First-principles data

In experiments on ZnSnO3 (R-3), the optical gap is 3.7 eV (at an unstated temperature, by optical absorption). GW (G0W0 from r²SCAN) gives ilmenite-type ZnSnO3 in R-3 a computed E_g^dir of 3.587 eV. r²SCAN predicts that Ca2PdH4 in I4/mmm has a computed E_g^dir of 0.889 eV. HSE06+D3 predicts that COS in R3m (P = 3 GPa) has a computed E_g^dir of 5.861 eV. B3PW91 gives NaLuO2 in R3m a computed E_g^dir of 5.526 eV. HSE03 gives Al5PSb4 in R3m (P = 3 GPa) a computed E_g^dir of 0.849 eV. HSE gives Rb2HfCl2I4 in C2/m (-0.5% uniaxial strain along [100]) a computed E_g^dir of 3.432 eV. GGA-PBEsol gives calcite-type GaBO3 in R-3c ([0001] axis strained by +1.6%, remaining dimensions unchanged) a computed E_g^dir of 3.973 eV. In experiments on Rb2SnCl6 (Fm-3m), the optical gap is 4.42 eV (powder, diffuse reflectance). HSE predicts that vacancy-ordered double perovskite Rb2SnCl6 in Fm-3m has a computed E_g^dir of 3.888 eV. r²SCAN gives NaAlSe2S in Cm (same cell size and shape as NaTlSe2S) a computed E_g^dir of 0.878 eV. optB88-vdW predicts that Mg2Sn3S3Se2 in R-3m (same cell size and shape as Mg2Pb3S3Se2) has a computed E_g^dir of 0.447 eV. HSE predicts that Ba3Ca3Bi2SbH3 in R32 (P = 8 GPa) has a computed E_g^dir of 0.818 eV. r²SCAN predicts that Al2GeS in I-42d (-0.5% equibiaxial strain in (110)) has a computed E_g^dir of 1.808 eV. HSE gives Na2Li2SSe in P4mm a computed E_g^dir of 3.741 eV. Experimentally, InAs (wurtzite, P63mc) has a band gap of 0.48 eV (nanostructure, 10 K, polarized photocurrent spectroscopy). sX-LDA predicts that wurtzite InAs in P63mc (-4.5% biaxial strain in the (0001) plane) (remark: doubtful: the gap is so narrow that the bands may be crossed or inverted) has a computed E_g^dir of 0.087 eV. SOGGA predicts that K2NiF4-type Ca2SiO4 (+3% (100) biaxial strain, out-of-plane dimension fixed) has a computed E_g^dir of 4.934 eV. DD-r²SCANH gives Mg2STe in R3m a computed E_g^dir of 3.047 eV. rVV10 predicts that Bi4SeTe5 in R-3m (+1.6% uniaxial strain along [1-100], other dimensions held) (remark: doubtful: the gap is so narrow that the bands may be crossed or inverted) has a computed E_g^dir of 0.130 eV. LDA predicts that Sc2SiGeO7 in Cm (-1.5% equibiaxial strain in (001)) has a computed E_g^dir of 4.587 eV. Experimentally, Mg3V2O8 (Cmce) has an optical gap of 3.85 eV (fundamental absorption boundary, optical absorption). HSE predicts that Mg3V2O8 in Cmce has a computed E_g^dir of 5.108 eV. HSE predicts that Mg2Cd2ZnSe5 in Imm2 (same cell size and shape as Mg2Cd2ZnS5) has a computed E_g^dir of 2.854 eV. HSE predicts that PbSnS2 in Pmmn (on the lattice of PbSnSe2) has a computed E_g^dir of 0.864 eV. M06-SX predicts that Mg4HgS2Se3 in R3m has a computed E_g^dir of 1.897 eV. GLLB-SC predicts that hafnon (HfSiO4) (P = 20 GPa) has a computed E_g^dir of 9.647 eV. HSE predicts that CdIn2HfO6 in R3 has a computed E_g^dir of 3.692 eV and a hole effective mass (harmonic mean over directions) of 1.464 m0.